Computed values

We ran GW (G₀W₀@PBE) on Mg4 Se1 Te3 (No. 121) (+1.6% (001) biaxial strain, out-of-plane dimension fixed) and found that its theoretical smallest direct gap is 3.381 eV.
We ran HSE on moganite (SiO₂) (+1.5% (010) biaxial strain, out-of-plane dimension fixed) and found that its theoretical smallest direct gap is 7.851 eV. Measurements on unstrained SiO2 (P42/mnm) find an optical gap of 8.75 eV (single crystal, 290 K, optical absorption threshold).